Calculated properties

## rhombohedral Rb2CdSnCl6 (R-3), (10-10) slab, 4.4 Å film
LDA results
VBM depth below vacuum: 6.58 eV

## orthorhombic ordered AlP0.5As0.5 (Pmn21), (100) slab, 3.9 Å film
HSE06 results
VBM depth below vacuum: 6.34 eV

## orthorhombic ordered In0.8Ga0.2N (Imm2), (100) slab, 3.4 Å film
GGA-PBEsol results
VBM depth below vacuum: 5.42 eV

## orthorhombic BaMg2O3 (Immm), (100) slab, 7.1 Å film
r²SCAN results
VBM depth below vacuum: 4.65 eV

## tetragonal K2NiO2 (I4/mmm), (110) slab, 8.3 Å film
GGA-PBEsol results
VBM depth below vacuum: 4.02 eV

## VN (I41md), (110) surface, 4.7 Å film
HSE06 results
VBM depth below vacuum: 3.55 eV

## tetragonal ordered Li2S0.5Se0.5 (P4/mmm), (101) slab, 10.0 Å film
vdW-DF2 results
VBM depth below vacuum: 4.88 eV

## rhombohedral calcium metastannate (R-3), (10-11) slab, 4.5 Å film
HSE06 results
VBM depth below vacuum: 5.50 eV
expt.: CaSnO3 (Pnma): ionisation energy 8.207 eV (film, 17 nm, in situ UPS)

## BeZn4S3Te2 (R3m), (11-20) surface, 7.9 Å film
HSE06 results
VBM depth below vacuum: 5.87 eV

## InSiS3, two-dimensional crystal
HSE06 results
VBM depth below vacuum: 6.67 eV

## MgCd3SeTe3 (P3m1), (11-20) surface, 11.3 Å film
HISS results
VBM depth below vacuum: 6.24 eV

## alpha-quartz germanium(IV) oxide, (10-11) slab, 3.4 Å film
HISS results
VBM depth below vacuum: 8.63 eV

## CsUAgSe3 (Cmcm), (110) surface, 8.1 Å film
r²SCAN results
VBM depth below vacuum: 4.47 eV

## monoclinic SrBiO2Br (P21/m), (010) slab, 10.6 Å film
LDA results
VBM depth below vacuum: 5.57 eV

## 2H delafossite silver aluminium oxide, (10-10) slab, 10.0 Å film
r²SCAN results
VBM depth below vacuum: 5.37 eV

## Li2O (P42/mnm), (001) surface, 12.2 Å film
r²SCAN results
VBM depth below vacuum: 5.05 eV

## rhombohedral lanthanum sesquioxide (R-3c), (0001) slab, 5.1 Å film
r2SCAN+D4 results
VBM depth below vacuum: 3.52 eV

## ThTlTe2Br (P21/m), (001) surface, 9.1 Å film
TASK results
VBM depth below vacuum: 6.17 eV

## monoclinic CoVO4 (C2/m), (100) slab, 16.6 Å film
GGA-PBEsol results
VBM depth below vacuum: 7.55 eV

## tetragonal Cu2CdSiS4 (I-42m), (100) slab, 10.8 Å film
r²SCAN results
VBM depth below vacuum: 6.00 eV

## monoclinic Li2HgHF6 (C2/m), (100) slab, 11.2 Å film
GGA-PBEsol results
VBM depth below vacuum: 7.74 eV

## monoclinic gallium orthotantalate (C2/m), (110) slab, 7.2 Å film
MS-PBEl results
VBM depth below vacuum: 7.04 eV

## Ba3Sc2Bi4 (C2/m), (010) surface, 4.9 Å film
HISS results
VBM depth below vacuum: 3.95 eV

## RhPCl2 (P3m1), sheet, 3 layers
HISS results
remark: doubtful
VBM depth below vacuum: 8.27 eV

## MgNiO3 (R-3), (0001) surface, 18.0 Å film
r2SCAN+rVV10 results
VBM depth below vacuum: 7.69 eV

## MgSO4 (I41/amd), (110) surface, 11.6 Å film
LDA results
VBM depth below vacuum: 8.30 eV

## orthorhombic ordered ZrS1.5Se0.5 (Pmn21), two-dimensional crystal, 1 layer
mBEEF results
VBM depth below vacuum: 6.69 eV
expt.: ZrS1.5Se0.5 (alloy, P-3m1): ionisation energy 6.74 eV ((001) face, photoemission threshold)

## MgHgS2 (Pmc21), (110) surface, 10.6 Å film
HSEsol results
VBM depth below vacuum: 6.69 eV

## tetragonal SrPbSe2 (P4/mmm), (110) slab, 15.4 Å film
r2SCAN+SOC results
VBM depth below vacuum: 4.37 eV

## orthorhombic BaCu2Te2 (Pnma), (010) slab, 6.6 Å film
LDA results
VBM depth below vacuum: 3.93 eV

## tetragonal silver antimony disulfide (P4mm), (100) slab, 5.5 Å film
WC results
VBM depth below vacuum: 5.23 eV

## trigonal Sn2TeS6 (P-31m), two-dimensional crystal, 1 layer
HSE06+D3 results
VBM depth below vacuum: 6.50 eV